compound, symmetry, system, measured, theory, remark, result
Ac1 Mg1 O6 Re1, P312, -, -, DFT (r2SCAN), -, length of lattice vector a 5.238 Å; unit-cell parameter c 5.276 Å; volumetric mass density 7.068 g/cm^3; avg. NN distance rNN 1.975 Å; shortest nearest-neighbor distance 1.886 Å
As1 In2 Sb1, Pm, -, -, DFT (r2SCAN), -, length of lattice vector a 6.321 Å; b 4.478 Å; unit-cell parameter c 13.47 Å
Mo2 Nb2 S10 W1, Cm, -, -, r2SCAN+D3(BJ), -, length of lattice vector a 12.19 Å; b 3.247 Å; unit-cell parameter c 14.44 Å; volumetric mass density 5.324 g/cm^3; avg. NN distance rNN 2.411 Å; conventional-cell β 105.8 °
Ga2 Pd2 Y1 Zn1, P-3m1, -, -, DFT (r2SCAN), -, length of lattice vector a 4.266 Å; unit-cell parameter c 6.690 Å; volumetric mass density 7.976 g/cm^3; avg. NN distance rNN 2.631 Å; shortest nearest-neighbor distance 2.519 Å
Mg2 O4 Si1, P-3m1, "substitutional Hf on the Mg site (site 2 of 2), 1 out of 12", -, hybrid DFT (HSE06), -, length of lattice vector a 6.013 Å; unit-cell parameter c 4.814 Å; ⟨d⟩ from the doped site to its 6 NNs 2.200 Å; change in average atomic volume 3.921 %
F3 K1 Mn1, Pnma, "substitutional Ni on the Mn site, 1 out of 8", -, hybrid DFT (HSE06), not the ground state, length of lattice vector a 5.908 Å; b 8.389 Å; unit-cell parameter c 5.919 Å; ⟨d⟩ from the doped site to its 6 NNs 2.030 Å; change in average atomic volume -1.372 %
BaPt3Cu2, P6/mmm, "La substituting for Ba, 1 in 6", -, DFT (r2SCAN), -, length of lattice vector a 5.498 Å; unit-cell parameter c 4.106 Å; ⟨d⟩ from the doped site to its 18 NNs 3.311 Å; change in average atomic volume -0.613 %
Mn1 Ni4 Y1, F-43m, -, "a = 6.972 Å (polycrystal, Debye-Scherrer X-ray diffraction)", DFT (r2SCAN), -, length of lattice vector a 6.888 Å
Ca3 La1 Sn12, P4/mmm, -, -, DFT (r2SCAN), -, length of lattice vector a 4.760 Å; unit-cell parameter c 18.95 Å
Cu3 N1, Pm-3m, "substitutional Hf on the Cu site, 1 out of 24", -, DFT (r2SCAN), -, length of lattice vector a 3.778 Å; ⟨d⟩ from the doped site to its 2 NNs 2.062 Å; change in average atomic volume -1.190 %
Ge3 Sn2, C2, "substitutional Si on the Sn site (next to 2 Ge and 2 Sn), 1 out of 12", -, DFT (r2SCAN), -, length of lattice vector a 13.41 Å; b 6.002 Å; unit-cell parameter c 9.461 Å; ⟨d⟩ from the doped site to its 4 NNs 2.546 Å; change in average atomic volume -1.860 %
Cd6 S5 Se1, P2/m, "substitutional P on the Se site, 1 out of 4", -, DFT (r2SCAN), -, length of lattice vector a 6.730 Å; b 3.862 Å; unit-cell parameter c 9.525 Å; ⟨d⟩ from the doped site to its 6 NNs 2.699 Å; change in average atomic volume -0.472 %
Bi4Si3O12, I-43d, "Re substituting for Bi, 1 in 8", -, hybrid DFT (HSE06), -, length of lattice vector a 10.24 Å; ⟨d⟩ from the doped site to its 3 NNs 1.990 Å; change in average atomic volume -3.362 %
Ba1 Ga6 Mg2, Immm, "substitutional La on the Ba site, 1 out of 4", -, DFT (r2SCAN), -, length of lattice vector a 4.311 Å; b 7.488 Å; unit-cell parameter c 12.02 Å; ⟨d⟩ from the doped site to its 12 NNs 3.381 Å; change in average atomic volume -2.064 %
mitrofanovite Pt3Te4, -, "substitutional Al on the Pt site (next to 3 Pt and 3 Te), 1 out of 12", -, DFT (r2SCAN), -, length of lattice vector a 4.026 Å; unit-cell parameter c 36.78 Å; ⟨d⟩ from the doped site to its 6 NNs 2.693 Å; change in average atomic volume 0.403 %
Cu3 Ge2 Sr1, C2/m, -, -, DFT (r2SCAN), -, length of lattice vector a 15.72 Å; b 4.072 Å; unit-cell parameter c 7.253 Å; volumetric mass density 6.639 g/cm^3; avg. NN distance rNN 2.557 Å; conventional-cell β 114.1 °
C2 I1 K1 N2, C2/m, -, -, DFT (r2SCAN), -, length of lattice vector a 7.395 Å; b 4.534 Å; unit-cell parameter c 9.037 Å
PdTeO3, P21/m, -, -, r2SCAN+rVV10, -, length of lattice vector a 3.884 Å; b 6.247 Å; unit-cell parameter c 6.396 Å
V3AsN, Cmcm, -, -, DFT (r2SCAN), -, length of lattice vector a 3.137 Å; b 10.02 Å; unit-cell parameter c 7.527 Å
Ni1 Se1 Si1, -, "(100) surface slab, ca. 8 Å thick", -, DFT (PBEsol), -, length of lattice vector a 5.598 Å; b 5.688 Å; avg. NN distance rNN 2.233 Å; thickness between the outermost atoms 7.074 Å
Li2 Si1 Zn1, F-43m, "substitutional Na on the Li site (next to 4 Li and 4 Si), 1 out of 16", -, DFT (r2SCAN), -, length of lattice vector a 6.051 Å; ⟨d⟩ from the doped site to its 8 NNs 2.681 Å; change in average atomic volume 2.587 %
Fe1 Pd9 Zr2, P4/mmm, "substitutional Ta on the Zr site, 1 out of 4", -, DFT (r2SCAN), -, length of lattice vector a 3.948 Å; unit-cell parameter c 11.82 Å; ⟨d⟩ from the doped site to its 12 NNs 2.776 Å; change in average atomic volume -0.821 %
Ba3 O9 Ru2 Sc1, P-3m1, -, -, DFT (PBEsol), -, length of lattice vector a 5.671 Å; unit-cell parameter c 6.950 Å
As5 Ga8 Sb3, P-4, -, -, DFT (r2SCAN), -, length of lattice vector a 5.845 Å; unit-cell parameter c 11.66 Å